Simulation summary

| Crystal | Symmetry | Case | experimental value | Theory | Remark | Result |
|---|---|---|---|---|---|---|
| AlVSe2S2 | Pm | 1 + 1 superlattice | - | LDA (VWN) | - | density of states within about 0.4 eV of the Fermi energy 0.483 states/eV per atom; max. atomic spin moment ms 0.000 μ_B |
| FeCoNi2B4 | Pmm2 | 1 + 1 superlattice | - | SevenNet-l3i5 (machine-learned potential) | - | E_f -0.3 eV atom⁻¹ |
| MgLi | #164 | m/n superlattice, m = 4, n = 4 | - | LDA (VWN) | - | calculated band gap 0.0 eV |
| HfGeZr₂O₈ | #1 | m/n superlattice, m = 1, n = 1 | - | DFT-PBEsol | doubtful: it includes the strain energy of another functional's geometry | E_f -3.1 eV atom⁻¹ |
| Co₂Fe₂N | #123 | - | - | DFT-PBEsol | - | density of states within about 0.4 eV of the Fermi energy 0.984 states/eV per atom; spin polarisation near the Fermi level -53.94 %; max. atomic spin moment ms 2.213 μ_B |
| LaLuO₃ (lanthanum lutetium oxide) | #156 | - | - | MACE-MPA-0 (machine-learned potential) | - | E_f -3.6 eV atom⁻¹ |
| HfSe2 | - | sheet, two layers, parallel, Se over Hf | - | DFT-PBE | - | E_vac − E_CBM 5.1 eV |
| Bi₂PbTe₄ | - | sheet, two monolayers in the same orientation, tellurium above bismuth | - | r2SCAN+rVV10 | - | calculated band gap 1.0 eV |
| HCaOCl | #186 | - | - | DFT-PBE | - | average volume per atom 16 Å^3/atom |
| NiCo₂Mn | #156 | - | - | SevenNet-0 (machine-learned potential) | - | average volume per atom 11 Å^3/atom |
| SrCaH4 | P4/nmm | 2 + 2 superlattice | - | DFT-PBEsol | - | average volume per atom 14 Å^3/atom |
| CrTiN₂ | #123 | - | - | DFT (LDA) | - | magnetic moment 0.6 μ_B/atom |
| ordered MnAs₀.₅P₀.₅ | #26 | m/n superlattice, m = 3, n = 3 | - | WC | doubtful: it includes the strain energy of another functional's geometry | E_f -0.5 eV atom⁻¹ |
| ordered MoTe₀.₅S₀.₅Se | #160 | m/n superlattice, m = 2, n = 2 | - | PBE+D3(BJ) | - | ρ 7.028 g/cm3; nearest-neighbor distance averaged over all atoms 2.522 Å; cell length a 3.303 Å; unit cell dimension c 76.46 Å; mean bond length at the S site for 3-fold coordination 2.427 Å; mean bond length at the Te site for 3-fold coordination 2.699 Å |
| Ag2Li4BiSb | P4/mmm | 1 + 1 superlattice | - | DFT-PBEsol | doubtful: the cells may differ in a second way, such as a distortion that only some of them made, so their differences needn't come from the stated change | E_f -0.4 eV atom⁻¹ |
| ordered PbTe₀.₅Se₀.₅ | #129 | - | PbTe0.5Se0.5 (alloy, Fm-3m): band gap = 0.3 eV (300 K, optical gap) | DFT-PBEsol | - | calculated band gap 0.3 eV |
| Co₂Mg₂N | #123 | - | - | MACE-MPA-0 (machine-learned potential) | not the ground state | elastic constant C44 52.28 GPa; maximum zone-centre vibrational frequency of the computational cell 776.9 cm-1; Poisson's ratio (Hill) 0.318; vL (polycrystal) 6.008 km/s; transverse elastic wave velocity in the polycrystal 3.102 km/s; Debye temperature (elastic) 440.5 K |
| VTa₂N₃ | #174 | - | - | SevenNet-0 (machine-learned potential) | - | elastic constant C44 73.08 GPa; maximum zone-centre vibrational frequency of the computational cell 571.6 cm-1 |
| ZrTiSi2 | Pmn21 | - | - | DFT-r2SCAN | - | density of states within about 0.4 eV of the Fermi energy 0.344 states/eV per atom |
| Ca₄AsPO | #123 | m/n superlattice, m = 2, n = 2 | - | PW91 | - | average electron effective mass 0.27 mₑ |
| MgSrCa₂Si₂ | #14 | m/n superlattice, m = 2, n = 2 | - | DFT-PBE | - | average volume per atom 27 Å^3/atom |
| Mn2NiCuSb2 | P-4m2 | - | - | DFT-PBEsol | - | density of states within about 0.4 eV of the Fermi energy 0.391 states/eV per atom; spin polarisation near the Fermi level -4.93 %; max. atomic spin moment ms 3.805 μ_B |
| Cd₄AsPCl₂ | #6 | m/n superlattice, m = 1, n = 1 | - | PET-MAD-S 1.6 (machine-learned potential) | - | average volume per atom 29 Å^3/atom |
| ordered LiTa₀.₅Nb₀.₅O₃ | #146 | m/n superlattice, m = 2, n = 2 | - | HSE06@PBE | - | calculated band gap 5.4 eV |